With PW91, we obtain for CdHgS2 [P-4m2] (remark: without LO-TO splitting) a maximum zone-center phonon frequency (no LO-TO splitting) of 264 cm⁻¹.
Calculations on Ti2AgAl5 [No. 3] with PET-OMat-S (machine-learned potential) (remark: without LO-TO splitting) yield a maximum zone-center phonon frequency (no LO-TO splitting) of 308 cm⁻¹.
With DFT (PBEsol), we obtain for anatase-type SnO2 [I41/amd] (+2.4% biaxial strain in the (001) plane) (remark: without LO-TO splitting) a maximum zone-center phonon frequency (no LO-TO splitting) of 663 cm⁻¹. Experimentally, unstrained SnO2 (rutile, P42/mnm) has a highest zone-centre phonon of 779.5 cm⁻¹ (powder, 80 K, Raman spectroscopy).
With DFT-LDA, we obtain for B2NP [No. 160] (remark: without LO-TO splitting) a maximum zone-center phonon frequency (no LO-TO splitting) of 1011 cm⁻¹.
With MACE-MPA-0+D3(BJ) (machine-learned potential), we obtain for AlB7As8 [No. 42] (remark: without LO-TO splitting) a maximum zone-center phonon frequency (no LO-TO splitting) of 739 cm⁻¹.
Calculations on rock-salt TiN [Fm-3m] (+2% uniaxial strain along [001]) with GFN1-xTB (tight binding) (remark: without LO-TO splitting) yield a maximum zone-center phonon frequency (no LO-TO splitting) of 297 cm⁻¹.
Calculations on rock-salt CsCl [Fm-3m] with DFT-LDA (remark: without LO-TO splitting) yield a maximum zone-center phonon frequency (no LO-TO splitting) of 114 cm⁻¹. In experiments on CsCl (Pm-3m), the highest zone-centre phonon is 101 cm⁻¹ (film, far-infrared transmission).
With MACE-MPA-0 (machine-learned potential), we obtain for Ta4NBr [No. 99] (remark: without LO-TO splitting) a maximum zone-center phonon frequency (no LO-TO splitting) of 383 cm⁻¹.